Calculated properties

Crystal	Symmetry	Method	Mean atomic volume [Å3/atom]	lab value
PbSnSe₄	P4₁22	r2SCAN	28.6	-
ordered Mg₀.₂₅Cd₀.₇₅Sb₀.₅As₁.₅	P1	r2SCAN+rVV10	26.0	-
γ-silicon nitride	-	r2SCAN+rVV10	8.2	Si3N4 (P63/m): volume 10.42 Å³/atom (diffraction)
ZrSn2Se4	Pbam	r2SCAN	30.3	-
CdZnSiSe₄	I-4	HSEsol	24.1	-
potassium iodate	R3c	r2SCAN	17.8	KIO3 (P1): volume 17.76 Å³/atom (diffraction)
MgNi₂Sc₇ON₇H₂	Pmmm	r2SCAN	10.4	-
Tc₅Si₃	I4/mcm	PBEsol	13.2	-
Mg3Ge2Te6	P-31c	HSE06	29.9	-
LuYFe₄	F-43m	r2SCAN	16.1	-
CuBe₂AlTe₄	I-4	r2SCAN	24.9	-
KBeCl₂F	Pnma	r2SCAN	24.7	-
LiY₂Au₆	I4/mmm	r2SCAN	19.7	-
Na₃Cu₉Hf₄Ti₂O₁₈	C2	r2SCAN	12.9	-
SrHo2Te3	P-3m1	r2SCAN	31.1	-
NaTl₆In₇S₁₄	R-3	r2SCAN	23.9	-